Computed values

BiSbSTe2 in No. 160
functional: PBE+D3(BJ)
CBM effective mass: 0.18 m0

SnWO5 in Cc, -3% uniaxial strain along [010], other dimensions held
functional: TPSS
remark: doubtful
CBM effective mass: 1.33 m0

WZ InP
functional: DFT (LDA)
CBM effective mass: 0.05 m0
measured: InP (P63mc): electron mass = 0.078 m_e (nanostructure, along c, magneto-photoluminescence up to 29 T)

InGa5N6 in No. 8, +1% equibiaxial strain in (001)
functional: DFT (PBE)
CBM effective mass: 0.11 m0

YSc2InN4 in No. 166, +2% equibiaxial strain in (10-10)
functional: DFT (PBEsol)
remark: doubtful
CBM effective mass: 0.37 m0

cinnabar (HgS) in No. 154
functional: DFT (LDA)
CBM effective mass: 0.70 m0
measured: HgS (zinc blende, F-43m): electron mass = 0.05 m_e

Sn4S5Se3 in No. 156, +0.8% equibiaxial strain in (0001)
functional: PBE+D3(BJ)
CBM effective mass: 0.32 m0

Ge4SSe3 in No. 6
functional: GLLB-SC
remark: doubtful
CBM effective mass: 0.28 m0

PbTi2SnO6 in No. 99, -1.5% equibiaxial strain in (110)
functional: DFT (PBEsol)
remark: doubtful
CBM effective mass: 0.88 m0

Na4SeSO8 in No. 22, [100] axis strained uniaxially by -3.6%
functional: r2SCAN+D3(BJ)
CBM effective mass: 0.65 m0

In4GaScN6 in No. 8
functional: DFT (r2SCAN)
CBM effective mass: 0.17 m0

Cs3Cl2Br in Immm, -3.6% uniaxial strain along [100], other dimensions held
functional: DFT (PBE)
CBM effective mass: 0.40 m0

alumotantite (AlTaO4), [010] axis strained uniaxially by -2%
functional: DFT (PBEsol)
CBM effective mass: 1.10 m0

A-type La2O3, [0001] axis strained uniaxially by +2%
functional: DFT (PBE)
CBM effective mass: 1.48 m0

SiC in No. 186, +0.8% equibiaxial strain in (0001)
functional: GFN1-xTB (tight binding)
CBM effective mass: 0.58 m0
measured: unstrained SiC (phase not stated): electron mass = 0.6 m_e

corundum-type Ga2O3, (0001) in-plane biaxial strain of +1.6%, no out-of-plane cell relaxation
functional: DFT (PBEsol)
CBM effective mass: 0.21 m0
measured: Ga2O3 (alpha (corundum, rhombohedral), R-3c): electron mass = 0.316 m_e (film, along c, infrared ellipsometry)

BaSrTi2O6 in No. 225
functional: DFT (LDA)
CBM effective mass: 0.55 m0

GaAl4P4As in No. 160, at 2 GPa
functional: DFT (PBEsol)
CBM effective mass: 0.32 m0

GeTi3O8 in No. 149, uniaxially strained by -4.5% along [0001], zero transverse strain
functional: DFT (LDA)
CBM effective mass: 1.69 m0

Cu2InGaO4 in No. 164
functional: DFT (PBE)
CBM effective mass: 0.45 m0

GeSc2Te4 in No. 66
functional: DFT (PBE)
remark: doubtful
CBM effective mass: 0.40 m0

B2Te5 in No. 87
functional: DFT (PBEsol)
CBM effective mass: 0.34 m0

natrite (Na2CO3), +0.75% equibiaxial strain in (001)
functional: PBEsol+D3(BJ)
CBM effective mass: 0.62 m0

Sr4PtO6 in No. 167, uniaxially strained by +2% along [1-100], zero transverse strain
functional: DFT (PBEsol)
remark: doubtful
CBM effective mass: 2.32 m0